HSE06 predicts that the (010) surface plane of SrLaAgSe<sub>3</sub> (No. 11) (8.5 Å slab) has a calculated smallest direct gap of 2.540 eV. N12-SX predicts that the (100) surface plane of MgZnTe<sub>2</sub> (No. 62) (11.2 Å slab) has a calculated smallest direct gap of 2.145 eV. v2-sregTM predicts that the (010) surface plane of AgGaS<sub>2</sub> (No. 31) (15.8 Å slab) has a calculated smallest direct gap of 0.261 eV. When bulk AgGaS2 (chalcopyrite, I-42d) is measured, the band gap is 2.55 eV. LDA predicts that the (101) facet of rubidium palladium iodide (Rb2PdI6) (I4/m) (12.7-Å-thick slab) has a calculated smallest direct gap of 0.262 eV. HSE06 gives the (100) facet of CsRbSb2S4 (C2) (15.8-Å-thick slab) a calculated smallest direct gap of 2.687 eV. r2SCAN gives InAlPSb (P3m1) a calculated smallest direct gap of 0.426 eV. MGGAC predicts that the (100) surface plane of MgHg<sub>4</sub>SeTe<sub>4</sub> (No. 44) (4.6 Å slab) has a calculated smallest direct gap of 2.072 eV. TPSS predicts that Sr<sub>2</sub>RuH<sub>6</sub> (No. 225) has a calculated smallest direct gap of 2.451 eV. HSE06 gives the (11-20) surface plane of NaCd<sub>4</sub>P<sub>3</sub> (No. 166) (8.6 Å slab) a calculated smallest direct gap of 1.102 eV. LDA gives TlNO2 (P3121) a calculated smallest direct gap of 1.658 eV. HSE06 gives the (11-20) surface plane of MgBe<sub>2</sub>P<sub>2</sub> (No. 164) (5.4 Å slab) a calculated smallest direct gap of 1.596 eV. HSE06 gives the (11-20) surface of MgO (P63mc) (6.5 Å film) a calculated smallest direct gap of 4.524 eV. Experimentally, bulk MgO (rock-salt, Fm-3m) has a band gap of 8.0 eV (approximate value). N12 predicts that the (001) surface of GeSi2 (Pmna) (8.3 Å film, hydrogen-capped) has a calculated smallest direct gap of 1.328 eV. HSE06 predicts that the (010) surface plane of Ag<sub>2</sub>SnSe<sub>3</sub> (No. 44) (12.6 Å slab) (remark: doubtful) has a calculated smallest direct gap of 0.406 eV. HSE06 gives the (001) surface plane of B-Ta<sub>2</sub>O<sub>5</sub> (10.7 Å slab) a calculated smallest direct gap of 4.051 eV. Experiment gives bulk Ta2O5 (Amm2) a band gap of 4.0 eV (powder, diffuse reflectance). PBEsol predicts that Ga<sub>5</sub>PAs<sub>3</sub>Sb (No. 44) has a calculated smallest direct gap of 0.274 eV. PBEsol predicts that the (001) surface plane of CaSnS<sub>2</sub> (No. 129) (11.4 Å slab) has a calculated smallest direct gap of 0.779 eV. HISS gives a (100)-oriented slab of YAl<sub>3</sub>O<sub>6</sub> (~10 Å thick, indexed on the ordered crystal's axes) a calculated smallest direct gap of 4.965 eV. LDA gives the (010) surface plane of AlBN<sub>2</sub> (No. 7) (5.6 Å slab) a calculated smallest direct gap of 2.764 eV. PBEsol+D3(BJ) gives the (001) surface plane of BeP<sub>2</sub> (No. 14) (10.3 Å slab) a calculated smallest direct gap of 0.469 eV. HSEsol gives the (11-20) surface plane of MgCu<sub>2</sub>Se<sub>2</sub> (No. 166) (15.7 Å slab) a calculated smallest direct gap of 1.445 eV. HSE06 predicts that the (010) surface plane of Ag<sub>3</sub>Cd<sub>2</sub>BiO<sub>6</sub> (No. 12) (15.2 Å slab) has a calculated smallest direct gap of 0.940 eV. HSEsol predicts that the (11-20) surface plane of Mg<sub>2</sub>HgZnTe<sub>4</sub> (No. 156) (11.2 Å slab) has a calculated smallest direct gap of 2.120 eV. HSE06 gives the (010) surface plane of Ba<sub>2</sub>GaSnAs (No. 11) (4.6 Å slab) a calculated smallest direct gap of 1.454 eV.